Simulation summary

crystal & space group & system & functional & remark & calculated band gap [eV] & experimental value \\
\hline
La2GeBr2 & - & nanosheet, +1.6% biaxial strain in its plane & r²SCAN & - & 0.82 & - \\
Mg3ZnS4 & Pm-3m & at 6 GPa & r2SCAN+D4 & - & 0.66 & - \\
NaBiS2 & R-3m & at 4.5 GPa & GW (G0W0 from PBE) & - & 2.13 & NaBiS2 (alloy, Fm-3m): band gap = 1.4 eV (nanostructure, optical absorption) \\
Y2NP & R-3m & +1.6% uniaxial strain along [1-100] & PBEsol & - & 0.00 & - \\
Cu6CTe & P-6m2 & - & PBE & - & 0.00 & - \\
ScIn4GaN6 & C2/m & - & PBE & - & 0.51 & - \\
GePb2C2 & R3m & - & r2SCAN+rVV10 & - & 0.00 & - \\
MnS2 & Pa-3 & spins alternating (001) planes & PBEsol & - & 0.00 & - \\
half-Heusler ScAuSn & F-43m & -1.5% uniaxial strain along [001] & GW (G0W0 from PBE) & doubtful: the gap is so narrow that the bands may be crossed or inverted & 0.05 & - \\
Ti2TaMoSe8 & Pmm2 & +1.2% biaxial strain in the (010) plane & PBEsol & - & 0.00 & - \\
ilmenite-type MgGeO3 & - & - & HSE06@PBE & - & 5.36 & MgGeO3 (Pbca): optical gap = 5.68 eV (polycrystal, 295 K, diffuse reflectance) \\
TlCuMnN2 & P-4m2 & - & HSE06 & - & 0.00 & - \\